First-principles data

- AgTeF6 (space group Fm-3m): DFT-r2SCAN cell parameter a 8.573 Å, ρ$_{calc}$ 3.683 g/cc, average distance from each atom to its closest neighbor 2.027 Å
- In$_2$ZrF$_6$ (space group P$\bar{3}$m1), Tl$_{\mathrm{In}}$ defect, doped with 25% thallium: r2SCAN+rVV10 cell parameter a 6.077 Å, c-axis length 4.800 Å, mean dopant-site bond length (CN = 3) 2.710 Å, volumetric strain based on volume per atom -2.710 %
- Ca$_2$AlGeP (space group P$\bar{1}$): DFT-r2SCAN cell parameter a 4.218 Å, b lattice parameter 6.631 Å, c-axis length 8.522 Å
- NiBiO4 (space group I41md): DFT-r2SCAN cell parameter a 6.732 Å, c-axis length 6.156 Å, ρ$_{calc}$ 7.895 g/cc, average distance from each atom to its closest neighbor 1.929 Å, avg. distance from Bi to its 6 NNs 2.102 Å
- Mg$_2$NiAg (space group P4/mmm), Au$_{\mathrm{Ag}}$ defect, 1 of 8 replaced: DFT-r2SCAN (remark: doubtful: the k-mesh, or the interpolation on it, may be too coarse) cell parameter a 3.086 Å, c-axis length 6.646 Å, mean dopant-site bond length (CN = 14) 2.984 Å
- MnBSi (space group P21/m): DFT-PBEsol cell parameter a 4.027 Å, b lattice parameter 2.847 Å, c-axis length 5.179 Å, ρ$_{calc}$ 5.345 g/cc, average distance from each atom to its closest neighbor 1.983 Å, conventional unit cell angle β 101.0 deg
- Ru$_9$Ir$_5$ (space group P3m1), Cu$_{\mathrm{Ir}}$ defect (site 2 of 5), doped with 6.67% copper: DFT-r2SCAN cell parameter a 2.711 Å, c-axis length 30.15 Å, mean dopant-site bond length (CN = 12) 2.706 Å, volumetric strain based on volume per atom -0.383 %
- Hg$_4$SSe$_3$ (space group Pmm2), P$_{\mathrm{Se}}$ defect (site 1 of 2), 1 of 12 replaced: DFT-r2SCAN cell parameter a 4.294 Å, b lattice parameter 8.599 Å, c-axis length 6.129 Å, mean dopant-site bond length (CN = 4) 2.454 Å, volumetric strain based on volume per atom -1.230 %
- Cd6SnSi5P9As3 (space group P1), middle pair: DFT-HSE06 cell parameter a 10.60 Å, b lattice parameter 10.62 Å, c-axis length 11.61 Å, shortest Sn–Sn distance 5.743 Å
- monoclinic ZnP$_2$: DFT-r2SCAN cell parameter a 8.804 Å, b lattice parameter 7.268 Å, c-axis length 7.539 Å, conventional unit cell angle β 102.4 deg; vs experimental value: a = 8.863, b = 7.288, c = 7.56 Å (on the paper's own axes)
- MgZn2CrN4 (space group Pmn21): DFT-r2SCAN cell parameter a 6.429 Å, b lattice parameter 5.511 Å, c-axis length 5.200 Å
- MgCdZnS3 (space group Cm): DFT-r2SCAN cell parameter a 13.23 Å, b lattice parameter 3.973 Å, c-axis length 5.657 Å
- L12 TiAl3 (space group Pm-3m), V substituting for Ti, 1 in 8: DFT-r2SCAN cell parameter a 3.946 Å, mean dopant-site bond length (CN = 12) 2.771 Å, volumetric strain based on volume per atom -0.780 %
- Ba$_2$Zn$_2$SiSn (space group P$\bar{6}$m2): DFT-PBEsol cell parameter a 4.473 Å, c-axis length 9.786 Å
- NbCo4Al (space group F-43m), V substituting for Nb, 1 in 4: DFT-PBEsol cell parameter a 6.535 Å, mean dopant-site bond length (CN = 16) 2.707 Å, volumetric strain based on volume per atom -0.987 %
- Sc$_2$Rh$_3$Sn$_2$ (space group R3m): DFT-r2SCAN cell parameter a 4.493 Å, c-axis length 21.85 Å